DFT results

DFT (PBE) gives V$_2$HfO$_6$ (C222) a mean atomic volume of 20.7 A^3/atom. DFT (PBE) predicts that TaPtSi (F-43m) has a mean atomic volume of 18.0 A^3/atom. DFT-LDA gives TiSi (Fm$\bar{3}$m) a mean atomic volume of 15.6 A^3/atom. DFT (PBEsol) predicts that Hg$_2$STe (P$\bar{4}$m2) (-1% equibiaxial strain in (001)) has a mean atomic volume of 29.6 A^3/atom. PET-OMAD-S (machine-learned potential) predicts that Ge$_4$SSe$_3$ (P4/mmm) has a mean atomic volume of 20.9 A^3/atom. DFT (PBEsol) predicts that AlInN$_2$ (R3m) (at a pressure of 8 GPa) has a mean atomic volume of 12.3 A^3/atom. EAM (force field) predicts that AgCo$_3$Ti$_2$ (R$\bar{3}$m) has a mean atomic volume of 14.5 A^3/atom. MACE-MPA-0 (machine-learned potential) gives Ti$_2$LaNaO$_6$ (Pmm2) a mean atomic volume of 12.0 A^3/atom. Experiment gives MnO (Fm-3m) a volume of 11.02 Å³/atom (diffraction). PET-OMat-S (machine-learned potential) predicts that MnO (P4$_2$/mmc) (remark: not the ground state) has a mean atomic volume of 14.0 A^3/atom. DFT (PBE) predicts that Ti$_3$Sr$_2$BaO$_9$ (P4/mmm) has a mean atomic volume of 12.5 A^3/atom. MACE-MPA-0+D3(BJ) (machine-learned potential) predicts that TiZrPb$_2$O$_6$ (P4mm) has a mean atomic volume of 14.0 A^3/atom. MACE-MPA-0 (machine-learned potential) predicts that SnTiBa$_2$O$_6$ (P4/mmm) (-2% equibiaxial strain in (110)) has a mean atomic volume of 13.5 A^3/atom. revPBE predicts that Ir$_3$WO$_8$ (Cmmm) has a mean atomic volume of 11.3 A^3/atom. When MgO (Fm-3m) is measured, the volume is 9.34 Å³/atom (296 K, diffraction). SCAN predicts that wurtzite MgO has a mean atomic volume of 11.7 A^3/atom. DFT (PBE) predicts that Pt$_{10}$SrBa (P6/mmm) has a mean atomic volume of 19.4 A^3/atom. r2SCAN meta-GGA predicts that FeGaO3 (R32) has a mean atomic volume of 9.9 A^3/atom. PET-OMat-S (machine-learned potential) gives GaInAg$_2$Te$_4$ (C2) a mean atomic volume of 33.4 A^3/atom. DFT (PBE) gives Nb$_2$LiNaSe$_6$ (R32) (at a pressure of 1.5 GPa) a mean atomic volume of 23.1 A^3/atom. When unstrained HgSe (F-43m) is measured, the volume is 28.15 Å³/atom (diffraction). r2SCAN meta-GGA gives tiemannite (HgSe) (-2.4% equibiaxial strain in (111)) a mean atomic volume of 28.8 A^3/atom. PET-OMat-S (machine-learned potential) predicts that FeCoB (Ima2) has a mean atomic volume of 8.9 A^3/atom. DFT (PBEsol) predicts that TaHfN$_2$ (P$\bar{6}$m2) (+1.5% [0001] uniaxial strain) has a mean atomic volume of 10.9 A^3/atom. rev-vdW-DF2 gives PbGeMo$_2$Te$_6$ (R3) a mean atomic volume of 29.8 A^3/atom. PBE+U gives Ni$_3$Ba$_4$F$_{14}$ (P$\bar{6}$2m) a mean atomic volume of 15.7 A^3/atom. rev-vdW-DF2 gives AlGa$_3$B$_2$N$_6$ (Amm2) a mean atomic volume of 13.4 A^3/atom. DFT (PBEsol) gives AlRuNbTi (F$\bar{4}$3m) (at a pressure of 10 GPa) a mean atomic volume of 14.7 A^3/atom. PET-OMat-S (machine-learned potential) gives Zn$_2$Ca (Imma) a mean atomic volume of 21.3 A^3/atom. MACE-MPA-0 (machine-learned potential) predicts that MgCaF$_4$ (Cmmm) has a mean atomic volume of 14.0 A^3/atom. DFT (PBE) predicts that terbium manganese germanide (TbMn6Ge6) (P6/mmm) has a mean atomic volume of 14.6 A^3/atom. GFN1-xTB (tight binding) predicts that Ga$_3$ScO$_6$ (Cm) has a mean atomic volume of 10.3 A^3/atom. PET-OMat-S (machine-learned potential) gives Co$_3$Ir (Cmc2$_1$) (-0.8% equibiaxial strain in (001)) a mean atomic volume of 11.8 A^3/atom. CHGNet 0.3.0 (machine-learned potential) gives VS$_2$ (Pa$\bar{3}$) a mean atomic volume of 16.2 A^3/atom. When unstrained WCuO4 (P-1) is measured, the volume is 11.10 Å³/atom (diffraction). CHGNet 0.3.0+D3(BJ) (machine-learned potential) predicts that WCuO$_4$ (P$\bar{1}$) (+1.5% equibiaxial strain in (010)) has a mean atomic volume of 11.5 A^3/atom.